DFT results

formula & space group & case & experiment & method & calculated energy gap [eV] \\
\hline
Ca2SnTe2Se & #12 & - & - & HSE & 1.5 \\
YBi3O4Se2 & Amm2 & -1% biaxial strain in the (001) plane & - & HSE12s & 2.2 \\
Mn6InGaC2 & #225 & -2% [001] uniaxial strain & - & PBEsol+DMFT & 0.0 \\
NaLiZnS2 & #156 & - & NaLiZnS2 (alloy, P-3m1): band gap 3.41 eV (UV-Vis transmission) & DD-r2SCANH & 4.0 \\
HfGeSe & #129 & - & - & LDA & 0.0 \\
Li3MoS3F3 & #146 & - & - & HSE & 1.3 \\
MgYZn2 & Fm-3m & - & - & HSE & 0.0 \\
InGa6Sb7 & #160 & - & - & revPBE0+SOC & 0.8 \\
Au3Sn & #194 & - & - & HSE & 0.0 \\
MoSiC2 & #186 & - & - & r²SCAN & 0.0 \\
cesium nitrate & #59 & - & - & evGW0@r2SCAN & 7.9 \\
Zr3Hf2AlC2 & P3m1 & - & - & HSE & 0.0 \\
Zr2Ti2GeSi & #99 & (001)-plane biaxial strain: +2%, cell clamped out of plane & - & LAK & 0.0 \\
LaTaO4 & Cmc21 & +2% uniaxial strain along [010], other dimensions held & - & rev-vdW-DF2 & 3.4 \\
MgIr2Ga & #123 & ε_biax = -0.75% in the (100) plane & - & HSE & 0.0 \\
MoN2 & P-6m2 & +1.5% biaxial strain in the (0001) plane & - & HSE & 1.2 \\
Ca3TaN3 & #63 & - & - & mBJ & 1.1 \\
Ti3C2Ge & #194 & ε_biax = -1.6% in the (0001) plane & unstrained Ti3C2Ge (MAX phase, P63/mmc): band gap 0 eV (a metal, no gap) & r²SCAN & 0.0 \\
BaCl4 & P-1 & - & - & DD-PBE0 & 5.1 \\
Cd4ZnGa & P4/mmm & - & - & GGA-PBEsol & 0.0 \\
Mg3HgTe4 & #215 & at p = 4 GPa & - & B1WC & 2.2 \\
LaScNiCu & #38 & lattice fixed to that of LaYNiCu & - & v2-sregTM & 0.0 \\
ZrTaTiSi6 & #3 & - & - & HISS+SOC & 0.0 \\
YCu4Al & F-43m & on the lattice of ScCu4Al & - & MS-B86bl & 0.0 \\
Ba2SrO3 & #71 & - & - & TASK & 3.6 \\
K2NaIrH6 & #225 & - & - & r2SCAN+D3(BJ) & 3.0 \\
CsNaLa2O4 & P-6m2 & - & - & r²SCAN & 3.6 \\
Be2Zn & #227 & - & - & LDA & 0.0 \\
MgCd3S4 & #156 & - & - & PBEsol+D3(BJ) & 1.7 \\
Sr2Ta2O7 & Cmcm & +2.25% shear strain between [100] and [001] & unstrained Sr2Ta2O7 (Cmcm): band gap 4.5 eV & optB88-vdW & 2.9 \\
TaW5Mo2 & #139 & - & - & HSE & 0.0 \\
YK2BiSeS3 & #6 & - & - & LDA & 1.9 \\